Formula, Space group, Case, Method, Remark, Result, experimental value
SnSb₂Se₂Te₂, -, two-dimensional crystal, HSE06@PBE, doubtful, conduction band minimum below the vacuum level 4.18 eV, -
In5GaS6, -, "sheet, on the lattice of In5GaSe6", DFT-PBE, doubtful, ionization potential (IP) 6.16 eV, -
sinoite (Si₂N₂O), -, P = 4 GPa, AM05, -, atomic volume 11.6 A^3/atom, Si2N2O (Cmc21) at ambient pressure: volume = 11.76 Å³/atom (diffraction)
VNbO4, Cmmm, at 8 GPa, DFT-PBEsol, -, length of lattice vector a 6.504 angstrom; lattice parameter b 6.586 angstrom; c-axis lattice parameter 2.921 angstrom; density 5.517 g/cc; mean nearest-neighbour distance 1.944 angstrom; minimum distance from V to its nearest neighbors 1.936 angstrom, -
trigonal PtCuSn₂, #164, under biaxial strain of +2% in the (0001) plane, WC, -, calculated VBM–CBM gap 0.00 eV, -
Al2PAs, P3m1, +0.5% uniaxial strain along [11-20], DFT (LDA), -, static dielectric constant 11.0, -
tetragonal La₂RuAlO₆, #87, -, revTPSS, -, total magnetic moment per atom 0.10 μB/atom, -
orthorhombic KScHf₂O₆, #38, -, DFT (LDA), -, calculated smallest direct gap 3.590 eV, -
PbHfO2F2, R3m, -, DFT-PBEsol, doubtful: it includes the strain energy of another functional's geometry, heat of formation -2.88 eV per atom, -
Hf3Ag, Pm-3m, -, DFT-PBE, doubtful, average Fermi velocity 2.271 10⁵ m/s, -
monoclinic Sc₄YAlN₆, #12, -, DFT (LDA), doubtful: it includes the strain energy of another functional's geometry, heat of formation -2.11 eV per atom, -
HfIrSi, P-62m, -, DFT-PBEsol, -, single-crystal elastic constant C33 360.5 GPa; single-crystal elastic constant C44 113.4 GPa; VRH Poisson's ratio 0.282; polycrystalline longitudinal sound velocity 5.231 km/s; transverse sound velocity vt of the polycrystalline aggregate 2.883 km/s; Debye temperature derived from elastic moduli 384.1 K, "HfIrSi (orthorhombic Co2Si-type, Pnma): Debye temperature = 323 K (ceramic, calorimetric, low-temperature heat capacity)"
PdAu6AgIn2, P3m1, at 1 GPa, DFT-PBE, -, atomic volume 20.5 A^3/atom, -
B1 AlN, -, P = 3 GPa, PW91, -, H − HWZ 141.6 meV per atom, -
RuCo3Si8, C2/m, at 3 GPa, DFT-PBE, -, atomic volume 13.2 A^3/atom, -
monoclinic Mn₂STe, #6, uniaxial strain ε = +1.5% along [100], DFT-HSE06, -, total magnetic moment per atom 0.00 μB/atom, -